Crystal, Symmetry, Case, Method, Result, experiment
S, "I4/mmm, no. 139", -, r2SCAN+D3(BJ), unit-cell parameter a 3.049 Å; c 9.492 Å; ρ_calc 2.414 g/cc; mean NN distance 1.879 Å; minimum first-shell distance around S 1.879 Å; longest S–X distance (X = first-shell neighbor) 1.879 Å, "S (amorphous): density = 2.046 g/cm³ (289 K, specific gravity 60/60 F)"
Sr₄ZnCdO₆, "C2/m, no. 12", at 4 GPa, HSE, unit-cell parameter a 5.277 Å; unit-cell parameter b 13.21 Å; c 5.272 Å; ρ_calc 5.725 g/cc; mean NN distance 2.181 Å; minimum first-shell distance around Zn 1.895 Å, -
BaSrZn₂Sn₂, "P3̄m1, no. 164", -, r²SCAN, unit-cell parameter a 4.654 Å; c 9.565 Å; ρ_calc 5.489 g/cc; mean NN distance 2.985 Å; minimum first-shell distance around Zn 2.688 Å; longest Zn–X distance (X = first-shell neighbor) 2.688 Å, -
Fe₂CoPd₃Ni₂, "R3m, no. 160", -, GGA-PBEsol, unit-cell parameter a 2.617 Å; c 50.29 Å; ρ_calc 10.14 g/cc; mean NN distance 2.510 Å, -
PtPdGe₂, "Pmn2₁, no. 31", +0.75% biaxial strain in the (001) plane, r²SCAN, unit-cell parameter a 3.682 Å; unit-cell parameter b 5.805 Å; c 6.141 Å; ρ_calc 11.30 g/cc; mean NN distance 2.490 Å; minimum first-shell distance around Pt 2.498 Å, -
Ba₂YZrO₆, "C2/m, no. 12", at 20 GPa, r²SCAN, unit-cell parameter a 10.09 Å; unit-cell parameter b 5.771 Å; c 5.933 Å; ρ_calc 6.526 g/cc; mean NN distance 2.149 Å; minimum first-shell distance around Zr 2.036 Å, -
Cd₄ZnSTeSe₃, "C2, no. 5", +2.4% uniaxial strain along [010], r²SCAN, unit-cell parameter a 6.003 Å; unit-cell parameter b 31.21 Å; c 6.010 Å; ρ_calc 5.377 g/cc; mean NN distance 2.594 Å; minimum first-shell distance around Cd 2.562 Å, -
orthoenstatite-type MgGeO₃, -, -0.75% biaxial strain in the (001) plane, HSE, unit-cell parameter a 5.313 Å; unit-cell parameter b 18.72 Å; c 9.034 Å; ρ_calc 4.285 g/cc; mean NN distance 1.786 Å; minimum first-shell distance around O 1.704 Å, "MgGeO3 (Pbca): a = 18.815, b = 8.957, c = 5.343 Å (298 K, X-ray powder diffraction, on the paper's own axes); unstrained MgGeO3 (ilmenite, R-3): density = 4.97 g/cm³"
Mo₄GaTe₄Se₄, "F4̄3m, no. 216", -, GGA-PBEsol, unit-cell parameter a 10.59 Å; ρ_calc 7.159 g/cc; mean NN distance 2.501 Å; minimum first-shell distance around Te 2.539 Å; longest Te–X distance (X = first-shell neighbor) 2.539 Å, a = 10.62 Å (diffraction)
Mg₄Zn₄S₇Se, "P3m1, no. 156", -, HSE, unit-cell parameter a 3.941 Å; c 25.83 Å; ρ_calc 3.165 g/cc; mean NN distance 2.388 Å; minimum first-shell distance around Se 2.498 Å; longest Se–X distance (X = first-shell neighbor) 2.569 Å, -
ZnInAlTe4, I-4, -, r²SCAN, unit-cell parameter a 6.199 Å; c 11.98 Å; ρ_calc 5.176 g/cc; mean NN distance 2.667 Å, -
Ge6Se5Te, C2/m, -1% uniaxial strain along [010], r²SCAN, unit-cell parameter a 17.65 Å; unit-cell parameter b 3.942 Å; c 8.343 Å; ρ_calc 5.622 g/cc; mean NN distance 2.672 Å; minimum first-shell distance around Ge 2.607 Å, -
Pb4GaVO8, Cmmm, at 2 GPa, HSE, unit-cell parameter a 5.410 Å; unit-cell parameter b 12.76 Å; c 5.438 Å; ρ_calc 9.536 g/cc; mean NN distance 2.088 Å; average distance from the V site to its 6 nearest neighbors 1.867 Å, -
UCoP2, P4/nmm, +2% uniaxial strain along [001], GGA-PBEsol, unit-cell parameter a 3.623 Å; c 9.263 Å; ρ_calc 9.803 g/cc; mean NN distance 2.459 Å; minimum first-shell distance around U 2.804 Å; longest U–X distance (X = first-shell neighbor) 3.047 Å, -
Ru₆Cd₅P, "Immm, no. 71", at 20 GPa, r²SCAN, unit-cell parameter a 4.266 Å; unit-cell parameter b 6.402 Å; c 12.68 Å; ρ_calc 11.50 g/cc; mean NN distance 2.499 Å; minimum first-shell distance around Cd 2.592 Å, -
InGaP₂, "P3m1, no. 156", +3% biaxial strain in the (0001) plane, HSE, unit-cell parameter a 4.122 Å; c 19.58 Å; ρ_calc 4.262 g/cc; mean NN distance 2.455 Å; minimum first-shell distance around Ga 2.374 Å; longest Ga–X distance (X = first-shell neighbor) 2.485 Å, -